{"compound": "Cu4MgCaSr2Sb4", "space_group": "C2/m", "system": "-0.5% isotropic strain within the (001) plane", "method": "DFT-r2SCAN", "density of electronic states g(E) within roughly 0.4 eV on either side of the Fermi level [states/eV per atom]": 0.087, "strain energy per atom [meV atom⁻¹]": 0.416, "average of the two in-plane principal stresses (tension taken as positive) [GPa]": -0.559}
{"compound": "Mg2SiGe2", "space_group": "R3m", "method": "DFT (LDA)", "remark": "doubtful: it includes the strain energy of another functional's geometry", "ΔEf [eV per atom]": 0.30}
{"compound": "AuNb", "space_group": "P4/mmm", "system": "+2% isotropic strain within the (001) plane", "method": "DFT-r2SCAN", "density of electronic states g(E) within roughly 0.2 eV on either side of the Fermi level [states/eV per atom]": 0.695, "average vF [10⁵ m/s]": 5.749, "strain energy per atom [meV atom⁻¹]": 9.332, "average of the two in-plane principal stresses (tension taken as positive) [GPa]": 4.541}
{"compound": "CrBO4", "space_group": "I-4", "method": "WC", "cell volume per atom [Å³/atom]": 12.3}
{"compound": "Ag2Au5Fe", "space_group": "I4/mmm", "method": "r2SCAN+rVV10", "ΔEf [eV per atom]": 0.01}
{"compound": "RuFeCoGa", "space_group": "P4/nmm", "method": "HSE03", "density of electronic states g(E) within roughly 0.4 eV on either side of the Fermi level [states/eV per atom]": 0.449, "spin polarization around the Fermi energy [%]": -20.07, "largest local spin magnetic moment μ_spin [μ_B]": 3.286}
{"compound": "Os3Mo", "space_group": "Pmmn", "system": "+1.5% isotropic strain within the (100) plane", "method": "OFR2", "density of electronic states g(E) within roughly 0.2 eV on either side of the Fermi level [states/eV per atom]": 0.777}
{"compound": "CrMo2Nb3C2N4", "space_group": "Cm", "method": "MACE-MPA-0 (machine-learned potential)", "cell volume per atom [Å³/atom]": 10.5}
{"compound": "Cd7BeS7Se", "space_group": "R3m", "method": "SevenNet-l3i5 (machine-learned potential)", "G_VRH [GPa]": 14.38, "VRH-averaged elastic modulus E [GPa]": 39.56, "elastic stiffness coefficient c11 [GPa]": 71.49, "elastic stiffness coefficient c12 [GPa]": 43.19, "elastic stiffness coefficient c13 [GPa]": 38.81, "elastic stiffness coefficient c33 [GPa]": 96.15}
{"compound": "C12H8N2O4", "space_group": "P-1", "method": "r2SCAN+D3(BJ)-ATM", "cell volume per atom [Å³/atom]": 9.3, "experiment": "volume = 9.78 Å³/atom (298 K, diffraction)"}
{"compound": "InNi3", "space_group": "Pm-3m", "method": "r2SCAN+SOC", "density of electronic states g(E) within roughly 0.2 eV on either side of the Fermi level [states/eV per atom]": 0.714, "largest local spin magnetic moment μ_spin [μ_B]": 0.342, "largest orbital moment magnitude on any atom [μ_B]": 0.025}
{"compound": "Co2ReGe", "space_group": "Fm-3m", "method": "r2SCAN-L", "density of electronic states g(E) within roughly 0.2 eV on either side of the Fermi level [states/eV per atom]": 0.861, "average vF [10⁵ m/s]": 2.426, "spin polarization around the Fermi energy [%]": -23.29, "largest local spin magnetic moment μ_spin [μ_B]": 1.771}
{"compound": "FePtAs6", "space_group": "C2/m", "method": "DFT-PBEsol", "ΔEf [eV per atom]": -0.36}
{"compound": "Ga2SeTe2", "space_group": "Imm2", "system": "+0.75% uniaxial strain along [100]", "method": "GLLB-SC", "calculated minimum direct band gap [eV]": 2.035, "experiment": "unstrained Ga2SeTe2 (defect zincblende with ordered vacancy planes, F-43m): band gap = 1.22 eV (optical transmission and reflectance)"}
{"compound": "Sn2InAuNi8", "space_group": "P3m1", "system": "at p = 4 GPa", "method": "DFT-r2SCAN", "a [Å]": 4.143, "unit-cell parameter c [Å]": 10.59, "ρ [g/cm^3]": 10.74, "mean nearest-neighbour distance [Å]": 2.507, "shortest In–neighbor distance in the first coordination shell [Å]": 2.650, "longest In bond length in the first coordination shell [Å]": 3.103}
{"compound": "NiNb7", "space_group": "Im-3m", "system": "in the V7Ni lattice", "method": "BEEF-vdW", "B0 [GPa]": 440}
{"compound": "Ni2KS2", "space_group": "I4/mmm", "method": "DFT (LDA)", "remark": "doubtful: it includes the strain energy of another functional's geometry", "ΔEf [eV per atom]": -0.74}
{"compound": "Sn3CdO4", "space_group": "I4mm", "system": "at p = 2 GPa", "method": "HSE06+D3", "calculated minimum direct band gap [eV]": 1.705}
{"compound": "In2AsP", "space_group": "P4/mmm", "system": "[001]–[110] shear strain: +2.25%", "method": "PBEsol+SOC", "density of electronic states g(E) within roughly 0.2 eV on either side of the Fermi level [states/eV per atom]": 0.577, "average vF [10⁵ m/s]": 6.609}
{"compound": "RhZr3", "space_group": "Pm-3n", "method": "PET-OMat-S (machine-learned potential)", "lowest zone-centre optic mode frequency (negative when imaginary) [cm^-1]": 84.31}
{"compound": "Y5O7", "space_group": "C2/m", "system": "uniaxial [010] strain of +4.5%, laterally clamped", "method": "HISS", "density of electronic states g(E) within roughly 0.4 eV on either side of the Fermi level [states/eV per atom]": 0.131, "strain energy per atom [meV atom⁻¹]": 24.11, "uniaxial stress (tension positive) [GPa]": 12.08}
{"compound": "Al5Ga3As8", "space_group": "Cm", "system": "uniaxial [001] strain of +2.25%, laterally clamped", "method": "DFT-r2SCAN", "mean nearest-neighbour distance [Å]": 2.467, "shortest Al–neighbor distance in the first coordination shell [Å]": 2.462, "longest Al bond length in the first coordination shell [Å]": 2.491}
{"compound": "MgCu2Cl4", "space_group": "C2", "method": "DFT-HSE06", "remark": "doubtful: it includes the strain energy of another functional's geometry", "configurational energy (I-42m ordering taken as zero) [meV atom⁻¹]": -0.339}
{"compound": "Ga2SbPAs2", "space_group": "P3m1", "method": "MACE-MPA-0 (machine-learned potential)", "cell volume per atom [Å³/atom]": 26.4}